Simulation summary

We ran GGA-PBEsol on AgAu4Pd in P-6m2 and found that its density of states within about 0.2 eV of the Fermi level is 0.340 states/eV per atom.

We ran GGA-PBE on ScMn6Ge6 in P6/mmm (under uniaxial strain of +1% in the [1-100] direction) and found that its lattice constant a is 5.159 Å, its lattice constant c is 8.085 Å, its density is 7.264 g/cm³, its mean distance to the nearest neighbour is 2.539 Å, its shortest distance from Ge to its first shell of neighbours is 2.502 Å and its longest distance from Ge to its first shell of neighbours is 2.738 Å. Experiment gives unstrained ScMn6Ge6 (P6/mmm) a = 5.168, c = 8.09 Å (1.5 K, neutron powder diffraction).

When RuCoPtIr in P4mm is calculated with GGA-PBE, the magnetic moment is 0.4 μB/atom.

When FeCo2Ni in P4/mmm is calculated with EAM (force field), the elastic constant C44 is 104.8 GPa, the Poisson's ratio (Hill average) is 0.342, the longitudinal speed of sound in a polycrystal is 5.250 km/s, the transverse speed of sound in a polycrystal is 2.576 km/s and the elastic Debye temperature is 384.9 K.

We ran GGA-PBE on B6N5P in Cm and found that its electron effective mass is 0.45 m_e.

We ran GGA-PBE on MnFePtNi9 in Amm2 and found that its magnetic moment is 1.0 μB/atom.

We ran PBE+D3(BJ) on VZrS2Se2 in P-3m1 and found that its volume is 20 Å³/atom.

We ran GGA-PBEsol on Na3CuO3 in P4_2/mnm (+1.5% biaxial strain in (110), no Poisson relaxation) (remark: doubtful) and found that its theoretical band gap is 1.1 eV.

We ran GGA-PBE on MnRu2Co in Imm2 (on the lattice of MnFe2Co) and found that its density of states within about 0.2 eV of the Fermi level is 1.115 states/eV per atom, its mean Fermi velocity is 2.740 10⁵ m/s, its spin polarisation near the Fermi level is -0.09 % and its largest spin moment on one atom is 2.155 μB.

When Chevrel-phase Mo6PbS8 ((0001) biaxial strain, ε = -1.2%) is calculated with GFN1-xTB (tight binding), the density of states within about 0.4 eV of the Fermi level is 0.611 states/eV per atom, the energy relative to the unstrained cell is 2.508 meV/atom and the mean in-plane stress, positive in tension is -1.806 GPa.

When Ti2NbVO8 in Cmm2 (+3.6% uniaxial strain along [010]) is calculated with MACE-MPA-0 (machine-learned potential), the energy relative to the unstrained cell is 10.08 meV/atom and the uniaxial stress, positive in tension is 7.663 GPa.

When CoPtAl2 in P2/m is calculated with GGA-PBE (remark: doubtful: it includes the strain energy of another functional's geometry), the formation energy is -0.7 eV/atom.